DFT results

formula, symmetry, system, functional, remark, result, lab value
Sn4Zn4La3Na, P-6m2, -, DFT-PBEsol, -, D_calc 6.79 g cm⁻³; energy above the convex hull of competing phases 26 meV/atom; DOS at the Fermi level 0.46 per eV per atom, -
lithium iron(II) phosphate (LiFePO4), Pnma, -, r²SCAN+U, -, magnetization M 0.00 μ_B/atom, "saturation moment per atom = 0.6286 μB (orthorhombic olivine, single crystal, in a saturating field, 5 K, pulsed-field magnetization)"
Ti2Co, I4/mmm, (105) surface, DFT-r2SCAN, -, electron work function 3.83 eV, -
Pt8Ge5As3Se8, P1, (001) slab, RPBE, "on the second side of (001), next to Ge and Pt", RPBE energy of H2 fragments coadsorbed on neighboring sites 0.87 eV, -
Cu2Sr8Li2NaSi4I2Cl3, R-3m, -, r²SCAN+rVV10, -, Wulff-shape surface energy Σγ_hkl A_hkl/ΣA_hkl 0.62 J/m^2; relative area of the most exposed facet family in the Wulff construction 39 %; flatness of the Wulff construction 1.57; elongation of the equilibrium crystal shape 1; degree of sphericity of the equilibrium crystal habit 0.90; ΔEf (5 nm particle) -1.018 eV per atom, -
In2O3, Pbcn, -, DFT-HSE06, -, formation energy per atom -1.58 eV per atom, "In2O3 (bixbyite, Ia-3): formation enthalpy = -926 kJ/mol, or -1.92 eV/atom"
Ga5InS6, Cm, -, "the study of doping limits (r²SCAN+rVV10, against HSE06's band edges)", -, EF − EV at the p-type doping limit -0.22 eV; n-type pinning energy below the CBM 0.14 eV; larger of the doping-limit offsets EC − E_lim(n) and E_lim(p) − EV 0.14 eV, -
Mg12C15H16Br24, P3, -, DFT-r2SCAN, -, D_calc 3.21 g cm⁻³; energy above the convex hull of competing phases 29 meV/atom; cohesive energy of the solid 4.02 eV per atom, -
ScPd2LiTe2, P-4m2, (110) slab, DFT-r2SCAN, "on (110), next to Pd", activation barrier Ea for H2(ads) dissociation calculated with the r2SCAN functional 0.20 eV; r2SCAN energy of H2 fragments coadsorbed on neighboring sites -0.11 eV; energy of the H2 dissociation transition state with the r2SCAN functional -0.05 eV, -
Zn2MgTeSe2, Cmc21, (100) slab, r²SCAN+rVV10, -, γ_surf 0.46 J/m^2, -
Rb4Ba4TiNb2WO17, P1, -, DFT-r2SCAN, -, D_calc 4.93 g cm⁻³; energy above the convex hull of competing phases 25 meV/atom; cohesive energy of the solid 5.67 eV per atom, -
Ca2GeN2, P42/mbc, -, DFT-r2SCAN, -, G-modulus 60 GPa; E-modulus 146 GPa, -
ZnTa2O6, P42/mnm, -, DFT-r2SCAN, -, formation energy per atom -2.79 eV per atom, -
Pd4Zr4Lu3, I4/mmm, -, DFT-r2SCAN, -, magnetization M 0.00 μ_B/atom, -
RaMgF4, Cmcm, -, r²SCAN+rVV10, -, bulk modulus B 66 GPa, -
Hf2HgYN2, P63/mmc, -, DFT-r2SCAN, -, D_calc 11.74 g cm⁻³; energy above the convex hull of competing phases 103 meV/atom; cohesive energy of the solid 5.85 eV per atom; DOS at the Fermi level 0.32 per eV per atom, -
Rh3ReW2, P2/c, -, DFT-r2SCAN, -, charge-current spin polarization Pj (majority spin positive) 0.00 %; smallest unscreened plasma frequency for any polarisation direction 4.88 eV; maximum plasma frequency over all directions 5.97 eV; ρλ 10.1 10⁻¹⁶ Ω m²; best-axis ρλ product 8.1 10⁻¹⁶ Ω m²; resistivity scaling figure of merit ρ0 × λ (worst axis) 12.0 10⁻¹⁶ Ω m², -
Hg24Mg7GdPTe31, R3m, -, r²SCAN+rVV10, -, formation energy per atom -0.37 eV per atom, -
Zn16TiGe7Si8As32, P-4, -, r²SCANh, -, formation energy per atom -0.28 eV per atom, -
Nb3Ag, C2/m, (001) surface, DFT-r2SCAN, -, γ_surf 0.89 J/m^2, -
Sr2HfGeO6, I4/m, -, DFT-r2SCAN, -, calculated direct gap Eg^dir 5.30 eV, -
rhodium(III) fluoride (RhF3), Pm-3m, no spin, DFT-r2SCAN, -, cell volume per atom 15.4 A^3/atom, RhF3 (R-3c): volume = 11.64 Å³/atom (diffraction)
TcMnSi14N32, P-1, -, DFT-r2SCAN, -, largest atomic magnetic moment 2.60 μB; saturation magnetization 0.00 T; energy of the lowest non-ferromagnetic order relative to the ferromagnetic state -17 meV per magnetic atom, -
GeAs2Se, Pmc21, -, optB86b-vdW, -, magnetization M 0.00 μ_B/atom, -
BiSn2Pt2NiZr2Lu, C2221, "(100) slab, no spin", DFT-r2SCAN, may be polar, γ_surf 1.60 J/m^2, -
NbTa15CuAg15O48, P1, (001) slab, DFT-r2SCAN, may be polar, γ_surf 1.08 J/m^2, -
Bi2YO6, I4/mmm, -, r²SCAN+rVV10, -, D_calc 8.73 g cm⁻³; energy above the convex hull of competing phases 133 meV/atom; cohesive energy of the solid 4.73 eV per atom; DOS at the Fermi level 0.25 per eV per atom, -
Cu12Ga5Al7S24, P1, -, DFT-r2SCAN, -, calculated bandgap 1.87 eV, -
Zr2NaN2Cl2, R-3m, -, DFT-r2SCAN, -, D_calc 4.20 g cm⁻³; energy above the convex hull of competing phases 180 meV/atom; cohesive energy of the solid 5.41 eV per atom; DOS at the Fermi level 0.35 per eV per atom, -
Hf7ZrO16, P1, interstitial Cu, "r²SCAN, against HSE06's band edges", -, EC − ED 1.39 eV; energy separation between the deepest defect level and the nearest band edge 2.01 eV; EA − EV 4.52 eV, -
GaAlN2, Pmc21, -, DFT-r2SCAN, -, D_calc 4.76 g cm⁻³; energy above the convex hull of competing phases 3 meV/atom; cohesive energy of the solid 5.14 eV per atom, -
W4TiC5, R-3m, (10-11) slab, DFT-r2SCAN, -, γ_surf 3.73 J/m^2, -